Calculated properties

1. cubic BSe (Fm-3m, cubic): rev-vdW-DF2 volume 13.1 Å³ per atom
2. MnP-type PdSi, [010] axis strained uniaxially by +0.75%: r2SCAN volume 14.8 Å³ per atom [expt.: unstrained PdSi (Pnma): volume 14.65 Å³/atom (diffraction)]
3. monoclinic C6H7NO3 (P21/m, monoclinic), at 3 gigapascals: r2SCAN+D3(BJ) volume 7.9 Å³ per atom [expt.: C6H7NO3 (P21/m) at ambient pressure: volume 9.54 Å³/atom (200 K, diffraction)]
4. orthorhombic GdCu2 intermetallic (Imma, orthorhombic), under biaxial strain of +3% in the (001) plane: SevenNet-l3i5 (machine-learned potential) volume 18.8 Å³ per atom
5. monoclinic calcium zinc antimonide (Ca2ZnSb2) (C2/m, monoclinic), under biaxial strain of -1% in the (010) plane: r2SCAN volume 27.0 Å³ per atom
6. trigonal LaYGeN2O2 (P3m1, trigonal): HSE06 volume 16.9 Å³ per atom
7. InSe2 (P-3m1): rev-vdW-DF2 volume 24.7 Å³ per atom
8. V15Fe (Cmmm), at 8 GPa: r2SCAN volume 12.5 Å³ per atom
9. zinc-blende ZnSe (F-43m): r2SCAN volume 22.7 Å³ per atom [expt.: volume 22.55 Å³/atom (diffraction)]
10. RhCu5 (R32): OFR2 volume 11.9 Å³ per atom
11. Pt2Zn (Fd-3m): r2SCAN volume 16.7 Å³ per atom
12. monoclinic Au5Bi intermetallic (P2/m, monoclinic): LDA volume 18.5 Å³ per atom
13. Mn2CrSiS6 (R3): SevenNet-0 (machine-learned potential) volume 15.0 Å³ per atom
14. monoclinic Ca2Au2Ga3Al intermetallic (Cm, monoclinic), [100] axis strained uniaxially by +1.2%: PBEsol volume 19.5 Å³ per atom
15. T′-La2CuO4 (I4/mmm), +0.8% biaxial strain in the (100) plane: PBEsol volume 14.2 Å³ per atom [expt.: unstrained La2CuO4 (Cmce): volume 13.58 Å³/atom (diffraction)]
16. monoclinic Ti4PAsSb2 (P2/m, monoclinic): r2SCAN volume 18.9 Å³ per atom